DFT results

HSE predicts that RbK2Cu3P2 (space group R-3m) has a single-crystal elastic constant C33 of 51.22 GPa, a single-crystal elastic constant C44 of 17.29 GPa, an isotropic Poisson ratio (VRH) of 0.288, a longitudinal wave velocity of the polycrystalline aggregate of 3.545 km s⁻¹, a shear sound speed (polycrystalline) of 1.933 km s⁻¹ and an elastic Debye temperature θD of 221.1 K.
r²SCAN+SOC predicts that InMn2Rh3 (space group P4/mmm, no. 123) has an electronic density of states near the Fermi level (within about 0.2 eV) of 0.677 states/eV per atom, a maximum site-projected spin moment of 3.872 μB and a maximum absolute local orbital moment of 0.016 μB.
GGA-PBEsol gives Tl4HClBr2 (space group P2/m, no. 10) a K0 of 20 GPa.
HSE predicts that CaMn2As2 (space group P4/nmm, no. 129) (remark: not the ground state) has a magnetic moment of 1.75 μB per atom.
GGA-PBEsol gives Sr2BiI (space group P4/mmm, no. 123) a computed energy gap of 0.00 eV.
HSE gives PbMgLa2O5 (space group Immm, no. 71) a computed lowest direct bandgap of 3.244 eV.
SevenNet-l3i5 (machine-learned potential) predicts that SrMnSn3 (space group Pm-3m, no. 221) (constrained to the SrMnGa3 lattice) has a longitudinal wave velocity of the polycrystalline aggregate of 4.277 km s⁻¹, a shear sound speed (polycrystalline) of 1.883 km s⁻¹ and an elastic Debye temperature θD of 227.5 K.
When Mn3Ga (D0_22, I4/mmm) is measured, the ordered moment is 3.29 μB (for Mn, 2b site, total magnitude, tilted 21 deg from c-axis, neutron diffraction). MS-PBEl gives Mn3Ga (space group P6_3/mmc, no. 194) an electronic density of states near the Fermi level (within about 0.2 eV) of 1.011 states/eV per atom, an electron spin polarization in an energy window around EF of 2.54 % and a maximum site-projected spin moment of 1.804 μB.
r²SCAN+rVV10 gives Ga2Al2NSb3 (space group P3m1, no. 156) (remark: doubtful: it includes the strain energy of another functional's geometry) a ΔEf of 0.00 eV atom⁻¹.
MS-PBEl gives Ti6AlPb (space group P-6m2, no. 187) (remark: doubtful: the average over energy may be far from the value at the Fermi level itself, and can even change the other way) an electronic density of states near the Fermi level (within about 0.2 eV) of 0.839 states/eV per atom.
r²SCAN predicts that PdCdCu3 (space group C2/c, no. 15) has a ⟨d⟩ from the Cd site to its 12 NNs of 2.708 Å.
HSE gives Hf2TiCrN4 (space group Imma, no. 74) a magnetic moment of 0.23 μB per atom.
Experimentally, unstrained LiCrO2 (R-3m) has a highest zone-centre phonon of 589 cm⁻¹ (powder, Raman scattering at ambient conditions). rigid-ion Morse (force field) gives O3-lithium chromium oxide (-1.6% [0001] uniaxial strain) (remark: not the ground state; without LO-TO splitting) a highest-frequency Γ mode without LO–TO splitting of 787 cm^-1.
HSE predicts that K2CaTiSe4 (space group P2/m) has a ⟨d⟩ from the Ti site to its 6 NNs of 2.627 Å.
HSE gives Tl2RhF6 (space group Fm-3m, no. 225) (-3% [110] uniaxial strain) a magnetic moment of 0.11 μB per atom.
r²SCAN gives CdGePAs (space group P1) a ΔEf of -0.15 eV atom⁻¹.
GGA-PBEsol predicts that Pb3CdSnS5 (space group R3m, no. 160) has a ΔEf of -0.52 eV atom⁻¹.
GGA-PBEsol predicts that Sr2RuMnO6 (space group I4/m, no. 87) (remark: not the ground state) has an electronic density of states near the Fermi level (within about 0.4 eV) of 0.590 states/eV per atom, an electron spin polarization in an energy window around EF of 19.63 % and a maximum site-projected spin moment of 2.252 μB.
GGA-PBEsol gives Fr3KBr4 (space group Cmmm) (+3% uniaxial strain along [010]) (remark: doubtful) a hole eff. mass (directional harmonic avg.) of 1.193 m₀.
GGA-PBEsol gives LaScAl2O6 (space group P4/mmm, no. 123) (P = 9 GPa) a volume per atom of 9.7 Å³/atom.
r²SCAN gives Y2Zr2S7 (space group C2/m, no. 12) a computed lowest direct bandgap of 1.961 eV.
r²SCAN gives PuRuB4 (space group Cmmm) (+3% uniaxial strain along [010]) (remark: not the ground state) a magnetic moment of 0.80 μB per atom.
GGA-PBEsol predicts that Sr3RuSe6 (space group R-3c, no. 167) (remark: doubtful: the average over energy may be far from the value at the Fermi level itself, and can even change the other way) has an electronic density of states near the Fermi level (within about 0.4 eV) of 0.574 states/eV per atom.
MN12-SX gives Cs2InCl5 (space group P4/mmm) (+1% uniaxial strain along [100]) a computed lowest direct bandgap of 3.841 eV.
r²SCAN+SOC predicts that La2AsSe (space group Fmmm) (remark: doubtful: it includes the strain energy of another functional's geometry) has a ΔEf of -2.11 eV atom⁻¹.
DFT-LDA gives Sr2SeI2 (space group R-3m, no. 166) a volume per atom of 35.7 Å³/atom.
r²SCAN+rVV10 gives Zr2TiS6 (space group P-31m, no. 162) a hole eff. mass (directional harmonic avg.) of 0.691 m₀, a modulus of rigidity (Hill average) of 26.80 GPa, a VRH Young's modulus of 65.59 GPa, a single-crystal elastic constant C11 of 146.6 GPa and a single-crystal elastic constant C12 of 30.93 GPa.
LAK predicts that Ag2SrSnSe4 (space group I-42m) (remark: doubtful: it includes the strain energy of another functional's geometry) has a ΔEf of -0.79 eV atom⁻¹.
GGA-PBEsol gives Mn2Ru5RhGa4 (space group Cm) (+3% biaxial strain in the (010) plane) (remark: not the ground state) a computed energy gap of 0.00 eV.
DFT-LDA gives PbVF6 (space group R-3m, no. 166) a magnetic moment of 0.12 μB per atom.
r²SCAN gives YSbO4 (space group I41/amd) a ΔEf of -2.50 eV atom⁻¹.
HSE predicts that Al3N2As (space group Cmc2_1, no. 36) (+1.5% isotropic strain within the (001) plane) has a volume per atom of 13.6 Å³/atom.